First-principles data

Task: estimate the BEEF-vdW result for bcc K.
Answer: bulk modulus 4 GPa
When it is measured, the bulk modulus is 3.2 GPa (isothermal).

Q: What does HSE06+D3 give for matlockite-type PbBrF?
A: The isotropic shear modulus is 21.1 GPa, the isotropic Young's modulus is 55.6 GPa, the isotropic Poisson's ratio is 0.316, the elastic constant C11 is 82.7 GPa, the elastic constant C12 is 44.2 GPa and the elastic constant C13 is 40.1 GPa.

Q: What does r²SCANh give for BaIn2O4 (P21/c)?
A: The theoretical band gap is 2.7 eV.
Measurements on BaIn2O4 (P21/c) find a band gap of 2.8 eV (monoclinic, powder, diffuse reflectance).

Q: What does vdW-DF2 give for C11b CuHf2?
A: The formation energy is -0.2 eV per atom.

Q: What does HSE06+D3 give for Ta2CoO6 (No. 136) (remark: D3 may have made this false)?
A: The theoretical least direct gap is 3.96 eV.
When it is measured, the band gap is 3.22 eV (trirutile, powder, UV-Vis diffuse reflectance).

Q: What does revPBE give for AgIO3 (No. 29)?
A: The theoretical least direct gap is 2.51 eV.
Experimentally, it has a band gap of 3.4 eV (approximate value).

Q: What does MS2 give for MoBr3 (No. 59)?
A: The volume is 32 Å³ per atom.
In experiments on it, the volume is 28.53 Å³/atom (diffraction).

Q: What does DFT (PBE) give for rhombohedral CsGeBr3 (No. 160)?
A: The theoretical least direct gap is 1.42 eV.

Task: estimate the r²SCAN+D4 result for alpha-Bi2O3 (No. 14).
Answer: volume 16 Å³ per atom
When it is measured, the volume is 16.47 Å³/atom (diffraction).

Task: estimate the AM05 result for B20 CoSi.
Answer: spin moment of Co 0.00 μB

Task: estimate the revPBE result for Cr2SiO4 (Fddd).
Answer: lattice constant a 5.762 Å, lattice constant b 10.281 Å and lattice constant c 11.122 Å
As measured, it has a = 5.701, b = 9.585, c = 11.165 Å (diffraction, on the paper's own axes).

Q: What does revPBE give for honeycomb IrLi2O3?
A: The volume is 10 Å³ per atom.